Q: What does GFN1-xTB (tight binding) give for ordered GaP₀.₈As₀.₂ (Imm2, #44)?
A: The mean atomic volume is 22.8 Å³ per atom.

Task: estimate the PBEsol result for Pb₂InTaO₆ (I4/m, #87).
Answer: mean atomic volume 13.6 Å³ per atom

Q: What does PET-OMat-S+D3(BJ) (machine-learned potential) give for 3R-WS2 (R3m) (-2.25% biaxial strain in the (0001) plane)?
A: The mean atomic volume is 17.0 Å³ per atom.
Measurements on unstrained WS2 (R3m) find a volume of 17.74 Å³/atom (diffraction).

Task: estimate the r²SCAN+rVV10 result for Mo₃N₂ (R3m, #160).
Answer: mean atomic volume 11.2 Å³ per atom

Q: What does rev-vdW-DF2 give for Sb₂TiAlO₆ (Pmm2, #25)?
A: The mean atomic volume is 12.4 Å³ per atom.

Q: What does PET-OMat-S (machine-learned potential) give for Mn3SnC (Pm-3m) (+1% biaxial strain in the (001) plane)?
A: The mean atomic volume is 12.0 Å³ per atom.

Q: What does PET-OMAD-S (machine-learned potential) give for TiNbN₂ (I4₁/amd, #141)?
A: The mean atomic volume is 9.9 Å³ per atom.

Q: What does PBE give for InSbSe₂ (P3m1, #156)?
A: The mean atomic volume is 40.8 Å³ per atom.

Task: estimate the PBE result for cubic perovskite PbMoO3 (Pm-3m).
Answer: mean atomic volume 13.0 Å³ per atom

Q: What does optB88-vdW give for WTaSe₂Te₂ (P3m1, #156) (under 2 GPa pressure)?
A: The mean atomic volume is 23.9 Å³ per atom.

Task: estimate the PBE result for Pt₂Ru₃ (I4/mmm, #139).
Answer: mean atomic volume 14.5 Å³ per atom

Q: What does Stillinger-Weber (force field) give for ordered Hg₀.₅Zn₀.₅Se (P6₃mc, #186) (P3m1-type order, 50% pairs of dissimilar atoms)?
A: The mean atomic volume is 25.3 Å³ per atom.

Task: estimate the PBE+U result for CdFeTe₃O₈ (C2, #5).
Answer: mean atomic volume 17.1 Å³ per atom

Q: What does PBEsol give for CdZnO2 (Cm) (started as Cm (form 1))?
A: The mean atomic volume is 13.9 Å³ per atom.

Task: estimate the PET-MAD-S 1.6 (machine-learned potential) result for CuRu₂P₂I₂ (F4̄3m, #216) (-1% strain applied along the [111] axis).
Answer: mean atomic volume 21.9 Å³ per atom

Q: What does PBEsol give for AgLi3H8N4 (I-4) (-3% biaxial strain in the (001) plane)?
A: The mean atomic volume is 7.9 Å³ per atom.